Simulation summary

Formula	Space group	System	Method	Remark	Computed band gap [eV]	observed
tetragonal Cl5Cs2Tl	I4mm, #107	-	DD-r2SCANH	-	5.20	-
NaInS2	R-3m	-	DFT (PBEsol)	-	1.79	band gap = 2.3 eV
rhombohedral S2W	-	-	DD-RSH-CAM	-	1.61	optical gap = 2.07 eV (3R)
monoclinic Au2Br3IRb6	C2, #5	-	DD-r2SCANH	-	5.20	-
rhombohedral Al4InP5	R3m, #160	-	r2SCAN meta-GGA	-	1.43	-
orthorhombic O5Y2Zr	Cmc21, #36	in the Bi2ZrO5 lattice	HSE06 hybrid DFT	-	4.79	-
orthorhombic InLiS2	Pmn21, #31	-	HSE06 hybrid DFT	-	2.22	InLiS2 (orthorhombic wurtzite-type (beta-NaFeO2 type), Pna21): band gap = 3.57 eV (single crystal, 300 K, optical absorption edge)
cubic Ag3NaS4Ti	P-43m, #215	-	PBEsol+DMFT	-	1.57	-
orthorhombic Cu2S4SiZn	Pmn21, #31	pressure: 2.5 GPa	LDA+U	-	1.79	Cu2S4SiZn (orthorhombic, wurtzite-derived, Pmn21) at ambient pressure: band gap = 3.04 eV
L12 Ni3Si	-	uniaxial strain ε = -1% along [110]	HSE06 hybrid DFT	-	0.00	unstrained Ni3Si (Pm-3m): band gap = 0 eV (metallic, no gap)
rhombohedral AuF6Ru	R-3, #148	-	r2SCAN+rVV10	not the ground state	0.28	-
trigonal AgAs2LaZn	P3m1, #156	in the LaAgZnP2 lattice	HSE06 hybrid DFT	-	0.61	-
Pb2CdI6	P-31m	-	r2SCAN+D3(BJ)	-	2.61	-
BaPtIn3	I4mm	-	HSE06 hybrid DFT	-	0.00	-
Cd3ZnTe3S	Pmm2	+1% uniaxial strain along [001]	DFT (PBEsol)	-	0.32	-
cubic Ag3HfNaSe4	P-43m, #215	-	evGW0@r2SCAN	-	2.21	-
rhombohedral AsLaO3	R3m, #160	-	HSE06 hybrid DFT	-	5.34	-
monoclinic AlAs6BGa2Y2	C2, #5	-	r2SCAN meta-GGA	-	0.91	-
orthorhombic PtSSi	Pca21, #29	pressure: 10 GPa	r2SCAN0	-	2.92	-
BaGa	R-3m	+3% uniaxial strain along [11-20]	HSE06 hybrid DFT	-	0.00	-
orthorhombic CdCu2GeS2Te2	Fmm2, #42	-	r2SCAN meta-GGA	-	0.23	-
rhombohedral C2O6SrZn	R-3, #148	(10-10) in-plane biaxial strain of +0.75%	HSE06 hybrid DFT	-	6.00	-
Ruddlesden–Popper Cd2Cl7Cs3	-	-	DFT (PBEsol)	-	2.41	Cd2Cl7Cs3 (Ruddlesden-Popper n=2, I4/mmm): optical gap = 4.7 eV (nanostructure, diffuse reflectance UV-vis)
InCdBiCl6	P312	-	HSE06 hybrid DFT	-	4.05	-